| Crystal | Symmetry | Case | experimental value | Functional | Remark | Computed band-gap energy [eV] |
|---|---|---|---|---|---|---|
| AlIn5N2As3Sb | P1, triclinic | - | - | GGA-PBEsol | - | 0.00 |
| MgZnO2 | Cm | (010) surface, 4.9 Å film | Mg0.5Zn0.5O (alloy): band gap 4.5 eV (film, metastable solid solution) | PBE+D3 | - | 2.12 |
| AgLiCl2 | R-3m, rhombohedral | (10-10) face, 7.5 Å thick layer | - | r²SCAN | - | 2.76 |
| NaInS2 | R-3m | - | band gap 2.3 eV | HSE06@PBE | - | 2.78 |
| Ca3CO | Pm-3m, cubic | - | - | HSEsol | - | 0.84 |
| In3Al2As2P3 | Cm, monoclinic | - | - | r2SCAN0 | - | 2.49 |
| Zn5CdS6 | P31m, trigonal | - | - | PBE0 | - | 3.75 |
| MgCd2ZnTe4 | Cm | - | - | PBE0@PBE | - | 2.43 |
| β-Ga2O3 | - | (100) face, 17.9 Å thick layer | bulk Ga2O3 (β, C2/m): optical gap 4.7 eV (single crystal, (100) face, UV transmission) | GLLB-SC | - | 4.56 |
| K2MgH2F2 | I4/mmm, tetragonal | (001) face, 19.9 Å thick layer | - | GGA-PBEsol | - | 3.57 |
| SnS2 | Fd-3m, cubic | - | SnS2 (2H polytype, hexagonal layered, P-3m1): band gap 2.48 eV (single crystal, 0 K, FTIR optical absorption) | LDA | - | 1.01 |
| Hf3CN2 | Immm, orthorhombic | (001) face, 4.8 Å thick layer | - | r²SCAN | - | 0.00 |
| Li4PH | I4_1/a, tetragonal | (001) face, 6.0 Å thick layer | - | MS2 | - | 1.89 |
| Ga3AlO6 | R3, rhombohedral | - | Al0.5Ga1.5O3 (alloy, monoclinic beta, C2/m): band gap 5.15 eV (film, XPS energy loss onset) | HSE | - | 4.81 |
| Hf2ZrTiO8 | P-42m, tetragonal | - | - | HSE | - | 5.09 |
| Ge2N2O | Cc, monoclinic | - | - | HSE06@PBE | - | 4.13 |
| CoNiB2 | P2_1/m, monoclinic | - | - | GGA-PBE | - | 0.00 |
| In2SeS | P-3m1, trigonal | - | - | HSE06@PBE | doubtful: the k-mesh, or the interpolation on it, may be too coarse | 1.22 |
| HgZnS2 | R3m, rhombohedral | (11-20) face, 6.0 Å thick layer | - | GGA-PBE | - | 1.53 |
| NbC | - | (001) film, about 9 Å thick | - | GGA-PBEsol | - | 0.00 |
| Ba2SrHfTi2O9 | Cmmm, orthorhombic | - | - | r²SCAN | - | 2.57 |
| zinc-blende SnC | F-43m | (110) surface, 8.9 Å film, hydrogen-capped | - | rSCAN | - | 2.07 |
| akimotoite (MgSiO3) | R-3, rhombohedral | - | MgSiO3 (enstatite, Pbca): band gap 8.8 eV (300 K, normal-incidence specular reflectance) | PW91 | - | 5.85 |
| InBiSc2Te6 | Pm, monoclinic | - | - | r2SCAN+rVV10 | doubtful: so small a gap may close between the k-points | 0.08 |
| NbSeTe | P6_3mc, hexagonal | two-dimensional crystal, N = 4 layers | - | LDA | - | 0.00 |
| W2SSe3 | Pmn2_1, orthorhombic | two-dimensional crystal, N = 3 layers | - | PBE+D3(BJ) | - | 0.90 |
| WMoSe4 | P-6m2 | - | Mo0.5W0.5Se2 (monolayer, P63/mmc): optical gap 1.63 eV (monolayer, 12 K, photoluminescence) | GW (G₀W₀@LDA) | doubtful | 1.28 |
| YRe2SiB | Cmcm, orthorhombic | - | - | RPBE | - | 0.00 |
| AlGaAs2 | Cm, monoclinic | (010) face, 6.0 Å thick layer | - | HSE06@PBE | - | 1.53 |
| KNa5Sb2O8 | P2, monoclinic | - | - | HSE06@PBE | - | 3.97 |
| CoPtB | Fmmm, orthorhombic | - | - | GGA-PBE | - | 0.00 |
| H4MnO2BrCl | Cm | - | - | GGA-PBE | - | 1.92 |